[HSE06] Mg3S4Zn [P-43m]: ΔE_f = -1.39 eV atom⁻¹
[HSE06] paraelectric LiNbO3: ΔE_f = -2.69 eV atom⁻¹; vs expt.: LiNbO3 (rhombohedral, R3c): formation enthalpy = -1342 kJ/mol (powder, 298 K, oxide melt solution calorimetry with thermochemical cycle)
[PBEsol] Cs4Cu4Tl4BiSb3 [R3m]: ΔE_f = -0.15 eV atom⁻¹
[BEEF-vdW] C17Fe5O16Pt [P-1] (remark: doubtful: it includes the strain energy of another functional's geometry): ΔE_f = -0.69 eV atom⁻¹